Calculated properties

With HSEsol, we obtain for La₂ScAg₃ (P4/mmm) (on the lattice of Ca2ScAg3) a theoretical band gap of 0.00 eV.
Calculations on Al3NAs2 (I-4m2) (+3% biaxial strain in the (001) plane) with GW (G0W0@r²SCAN) yield a theoretical smallest direct gap of 1.620 eV.
Calculations on LuKO2 (R-3m) with HSE06 yield a theoretical band gap of 2.28 eV.
With SevenNet-0 (machine-learned potential), we obtain for TiWNi₂Zn₂ (P-3m1) an elastic constant C44 of 34.01 GPa, a Poisson's ratio (Hill average) of 0.405, a longitudinal speed of sound in a polycrystal of 4.587 km/s, a transverse speed of sound in a polycrystal of 1.833 km/s and an elastic Debye temperature of 259.7 K.
With HSE06, we obtain for Ta₃WAs₄ (C2) a theoretical band gap of 0.00 eV.
With r2SCAN, we obtain for CsH₂I (Pmmn) a theoretical smallest direct gap of 4.890 eV.
With HSE06, we obtain for PbRuTeO6 (P312) (at 10 GPa) a change in volume of -8.581 %.
With PBEsol+SOC, we obtain for Sc2RuCo3 (R-3m) a net moment of 0.37 μB per atom.
With HSE06, we obtain for LaAlTa₂O₈ (Imm2) an energy of formation of -3.07 eV per atom.
Calculations on BaHfAs₂O₈ (C2/m) (on the lattice of BaHfP2O8) with r2SCAN yield a mean distance to the nearest neighbour of 1.788 Å and a mean distance from the As site to its 4 nearest neighbours of 1.674 Å.
With PET-OMAD-S (machine-learned potential), we obtain for wurtzite InP (P63mc) (+3% shear strain between [11-20] and [0001]) (remark: without LO-TO splitting) a top optical phonon of 322 cm⁻¹. When unstrained InP (zinc blende, F-43m) is measured, the highest zone-centre phonon is 302 cm⁻¹ (confocal micro-Raman).
With LDA, we obtain for TeAsBr (P6₃mc) (on the lattice of TeAsCl) a theoretical smallest direct gap of 0.664 eV.
Calculations on NiCuGe (Amm2) with r2SCAN yield a lowest optical phonon at the zone centre (negative if imaginary) of 70.56 cm⁻¹.
Calculations on CuGaSiSe₄ (I-4) with PET-MAD-S 1.6 (machine-learned potential) yield a volume of 23.3 Å³ per atom.
Calculations on LaAu (Cmcm) with r2SCAN yield a theoretical band gap of 0.00 eV.
With r2SCAN, we obtain for KMnF₂Cl₂ (P4/mmm) (remark: without LO-TO splitting) a top optical phonon of 488 cm⁻¹.